Calculated properties

cubic LaPb3 in Pm-3m, No. 221, on the lattice of LaSn3
functional: PBEsol
polycrystalline P-wave velocity: 3.324 km s⁻¹
speed of sound (shear waves, polycrystal): 1.731 km s⁻¹
Debye temperature (elastic): 193.7 K

Cs2InScH6 in Fm-3m
functional: MACE-MPA-0 (machine-learned potential)
polycrystalline P-wave velocity: 3.737 km s⁻¹
speed of sound (shear waves, polycrystal): 2.277 km s⁻¹
Debye temperature (elastic): 279.6 K

tetragonal tin monophosphide
functional: PBEsol
polycrystalline P-wave velocity: 4.611 km s⁻¹
speed of sound (shear waves, polycrystal): 2.653 km s⁻¹
Debye temperature (elastic): 314.7 K

cubic dipotassium hexaiodorhenate (K2ReI6) in Fm-3m, No. 225
functional: PBE
remark: not the ground state
polycrystalline P-wave velocity: 1.792 km s⁻¹
speed of sound (shear waves, polycrystal): 0.924 km s⁻¹
Debye temperature (elastic): 88.37 K

cubic caesium tin iodide (CsSnI3) in Pm-3m, No. 221, on the lattice of CsSnBr3
functional: r2SCAN
polycrystalline P-wave velocity: 3.362 km s⁻¹
speed of sound (shear waves, polycrystal): 1.646 km s⁻¹
Debye temperature (elastic): 161.1 K

C15 ScAl2
functional: PBEsol
polycrystalline P-wave velocity: 7.868 km s⁻¹
speed of sound (shear waves, polycrystal): 4.888 km s⁻¹
Debye temperature (elastic): 614.8 K

rock-salt indium mononitride in Fm-3m, No. 225
functional: GFN1-xTB (tight binding)
polycrystalline P-wave velocity: 5.407 km s⁻¹
speed of sound (shear waves, polycrystal): 3.100 km s⁻¹
Debye temperature (elastic): 421.9 K
experiment: InN (P63mc): Debye temperature = 660 K (calorimetric, fit over narrow temperature range, heat capacity Debye fit)

fluorite-type cobalt disilicide
functional: GFN1-xTB (tight binding)
polycrystalline P-wave velocity: 7.029 km s⁻¹
speed of sound (shear waves, polycrystal): 3.015 km s⁻¹
Debye temperature (elastic): 424.1 K
experiment: Debye temperature = 520 K (calorimetric, low-temperature specific heat)

cubic germanium(II) telluride
functional: MACE-MPA-0 (machine-learned potential)
polycrystalline P-wave velocity: 3.877 km s⁻¹
speed of sound (shear waves, polycrystal): 2.294 km s⁻¹
Debye temperature (elastic): 251.8 K
experiment: GeTe (R3m): longitudinal speed of sound = 2.98 km/s (polycrystal, 300 K, resonant ultrasound), Debye temperature = 166 K (calorimetric, low-temperature limit); GeTe (rhombohedral, R3m): transverse speed of sound = 1.959 km/s (ceramic, 300 K, ultrasonic flaw detector)

trigonal carborundum (SiC) in P3m1, No. 156
functional: PBEsol
polycrystalline P-wave velocity: 12.09 km s⁻¹
speed of sound (shear waves, polycrystal): 7.606 km s⁻¹
Debye temperature (elastic): 1144 K
experiment: SiC (3C, F-43m): Debye temperature = 1200 K (300 K); SiC (phase not stated): transverse speed of sound = 7.6 km/s (macroscopically isotropic); SiC (α, P63mc): longitudinal speed of sound = 12.06 km/s (ceramic, 1% voids, 3.177 g/cm3)

RbMgF3 in Pm-3m, on the lattice of KMgF3
functional: PET-MAD-S 1.6 (machine-learned potential)
polycrystalline P-wave velocity: 6.442 km s⁻¹
speed of sound (shear waves, polycrystal): 3.711 km s⁻¹
Debye temperature (elastic): 527.7 K

zinc-blende SiGe in F-43m, No. 216
functional: RPBE
polycrystalline P-wave velocity: 6.302 km s⁻¹
speed of sound (shear waves, polycrystal): 3.916 km s⁻¹
Debye temperature (elastic): 452.3 K

cubic Sr2TiSnO6 in Fm-3m, No. 225, on the lattice of Ba2TiSnO6
functional: MACE-MPA-0 (machine-learned potential)
polycrystalline P-wave velocity: 6.502 km s⁻¹
speed of sound (shear waves, polycrystal): 3.849 km s⁻¹
Debye temperature (elastic): 529.6 K

cubic V6RuGe in Pm-3, No. 200
functional: MACE-MPA-0 (machine-learned potential)
polycrystalline P-wave velocity: 6.402 km s⁻¹
speed of sound (shear waves, polycrystal): 3.370 km s⁻¹
Debye temperature (elastic): 474.3 K

rock-salt AgBr in Fm-3m
functional: MACE-MPA-0 (machine-learned potential)
polycrystalline P-wave velocity: 2.916 km s⁻¹
speed of sound (shear waves, polycrystal): 1.164 km s⁻¹
Debye temperature (elastic): 134.2 K
experiment: longitudinal speed of sound = 2.9 km/s, Debye temperature = 150 K

LiCrRu2 in Fm-3m
functional: MACE-MPA-0 (machine-learned potential)
polycrystalline P-wave velocity: 5.354 km s⁻¹
speed of sound (shear waves, polycrystal): 2.790 km s⁻¹
Debye temperature (elastic): 402.6 K